DFT results

RuSn₂ [I4/mcm] by hybrid DFT (HSE06) => cell volume per atom 19.3 Å³/atom; vs expt.: volume 19.37 Å³/atom (diffraction)
Rb₂LiIrBr₆ [P3̄m1], +2.4% equibiaxial strain in (112̄0) by DFT (PBEsol) => E(ε) − E(0) 2.440 meV atom⁻¹, average in-plane stress (tensile positive) 0.522 GPa
CdCuOS [P4/nmm], +1.5% equibiaxial strain in (100) by optB88-vdW => density of states within about 0.2 eV of the Fermi energy 0.333 states/eV per atom, E(ε) − E(0) 1.774 meV atom⁻¹, average in-plane stress (tensile positive) 1.253 GPa
strontium hafnate [C2/m] by DFT (r2SCAN) (remark: without LO-TO splitting) => top zone-centre optical mode 661 cm-1